Simulation summary

DFT (LDA) run on PbSnSb2 (R3m) finished: cell volume per atom = 28.9 A^3/atom
PBE+D3 run on rock-salt RbCl (Fm-3m) finished: cell volume per atom = 37.8 A^3/atom; vs observed: volume 35.63 Å³/atom (diffraction)
DFT-PBEsol run on Ga2AsCl (Pmn21) finished: cell volume per atom = 21.0 A^3/atom
PET-MAD-S 1.6 (machine-learned potential) run on CuZn2InSe4 (Fmm2) finished: cell volume per atom = 23.6 A^3/atom
MACE-MPA-0 (machine-learned potential) run on ordered Sr0.875Ca0.125 (Fm-3m) finished: cell volume per atom = 53.4 A^3/atom
DFT-PBE run on YFe3 (R-3m) finished: cell volume per atom = 15.1 A^3/atom
DFT-PBE run on ordered AlP0.5As0.5 (R3m) finished: cell volume per atom = 22.1 A^3/atom
PET-OMat-S (machine-learned potential) run on GaSb (Pa-3) finished: cell volume per atom = 27.4 A^3/atom
SevenNet-l3i5 (machine-learned potential) run on Cd2PbO4 (I4/mmm) finished: cell volume per atom = 15.4 A^3/atom
Stillinger-Weber (force field) run on ordered Cd0.5Hg0.5S0.5Te0.5 (P3m1) finished: cell volume per atom = 29.0 A^3/atom
PBE+D3(BJ) run on Bi2Te3-type In2Te3 finished: cell volume per atom = 30.0 A^3/atom; vs observed: In2Te3 (F-43m): volume 35.18 Å³/atom (diffraction)
PBE+D3(BJ) run on ordered BiSbSe0.25S1.25Te1.5 (Pm) finished: cell volume per atom = 28.5 A^3/atom